r2SCAN+rVV10 predicts that La2PbTe (P4/mmm) has a cell volume per atom of 34.9 Å³/atom.
r²SCAN predicts that Th5Ni6 (Cmmm, No. 65) has a cell volume per atom of 20.7 Å³/atom.
r²SCAN predicts that Th2Rh3Sn5 (Cmc2_1, No. 36) has a cell volume per atom of 22.0 Å³/atom.
Experimentally, AgAlS2 (P3m1) has a volume of 18.14 Å³/atom (diffraction). r²SCAN gives AgAlS2 (P3m1, No. 156) a cell volume per atom of 18.4 Å³/atom.
r²SCAN predicts that MnFeB (C2/m) has a cell volume per atom of 9.4 Å³/atom.
r²SCAN gives Ca3Pd (Pnma, No. 62) a cell volume per atom of 31.5 Å³/atom.
r2SCAN+rVV10 predicts that Al2SiTe (P-4m2) has a cell volume per atom of 26.2 Å³/atom.
r2SCAN+rVV10 predicts that SeF6 (R-3) has a cell volume per atom of 12.8 Å³/atom.
r²SCAN gives MgGeTeO6 (P-31c) a cell volume per atom of 10.8 Å³/atom.
Measurements on KSr4(BO3)3 (Ama2) find a volume of 13.34 Å³/atom (296 K, diffraction). r²SCAN predicts that KSr4(BO3)3 (Ama2, No. 40) has a cell volume per atom of 13.4 Å³/atom.
r²SCAN gives ScRhSe (F-43m) a cell volume per atom of 18.4 Å³/atom.
r²SCAN gives Gd2CoSn4 (Amm2, No. 38) a cell volume per atom of 24.1 Å³/atom.
r²SCAN gives Mg2NCl (R-3m, No. 166) a cell volume per atom of 13.9 Å³/atom.
r2SCAN+rVV10 gives Ag2MgSiTe4 (I-4, No. 82) a cell volume per atom of 30.7 Å³/atom.
r²SCAN predicts that Ti6In2O (C2/m) has a cell volume per atom of 16.3 Å³/atom.
r2SCAN+rVV10 predicts that Mg3(BO3)(OH)2F (Pm, No. 6) has a cell volume per atom of 8.9 Å³/atom.
Measurements on LaBO3 (Pnma) find a volume of 12.52 Å³/atom (diffraction). HSE06 gives lambda-LaBO3 a cell volume per atom of 12.4 Å³/atom.
r2SCAN+rVV10 gives CaB2C2 (I4/mcm, No. 140) a cell volume per atom of 10.5 Å³/atom.
As measured, Na5Ca2Al(PO4)4 (Cc) has a volume of 12.64 Å³/atom (diffraction). r²SCAN predicts that Na5Ca2Al(PO4)4 (Cc, No. 9) has a cell volume per atom of 12.5 Å³/atom.
r²SCAN gives Ti2ZnGa3 (Cmmm, No. 65) a cell volume per atom of 15.2 Å³/atom.
When FeGe (P213) is measured, the volume is 12.89 Å³/atom (diffraction). r²SCAN predicts that FeGe (P4/mmm, No. 123) has a cell volume per atom of 12.6 Å³/atom.
r2SCAN+U predicts that ScTiO3 (R-3) has a cell volume per atom of 11.2 Å³/atom.
Experimentally, Na3PS4 (P-421c) has a volume of 21.44 Å³/atom (300 K, diffraction). r²SCAN predicts that tetragonal Na3PS4 has a cell volume per atom of 21.3 Å³/atom.
r²SCAN gives RbCO2F (Pnma) a cell volume per atom of 17.8 Å³/atom.